Simulation summary

HSE06+D3(BJ) run on Hf2TiSe4S2 in #2 finished: V/N = 21.6 Å³ per atom
Stillinger-Weber (force field) run on Cd3Hg3Se2S4 in #8 finished: V/N = 25.9 Å³ per atom
vdW-DF2 run on wurtzite zinc sulphide finished: V/N = 21.7 Å³ per atom; vs experimental value: volume = 19.81 Å³/atom (diffraction)
HSE06 run on hcp Fe in P63/mmc finished: V/N = 9.6 Å³ per atom; vs experimental value: Fe (Im-3m): volume = 11.70 Å³/atom (8 K, diffraction)